First-principles data

As [C2/m] / LDA / volume: 20.5 Å³ per atom [experiment: As (R-3m): volume = 21.53 Å³/atom (diffraction)]
VGeBi [I4mm] / r2SCAN / volume: 19.5 Å³ per atom
In₆N₃S₂O [C2/m] / r2SCAN+rVV10 / volume: 15.8 Å³ per atom
Ga₂Al₂P₃As [P3m1] / PET-OMat-S (machine-learned potential) / volume: 21.5 Å³ per atom